| Crystal | Symmetry | Functional | Net moment [μB/atom] | lab value |
|---|---|---|---|---|
| Co1 Fe1 Ni1 | I4mm | GGA-PBE | 1.64 | Fe0.3333Co0.3333Ni0.3333 (alloy, Fm-3m): saturation moment per atom = 1.7 μB (5 K, SQUID magnetometry) |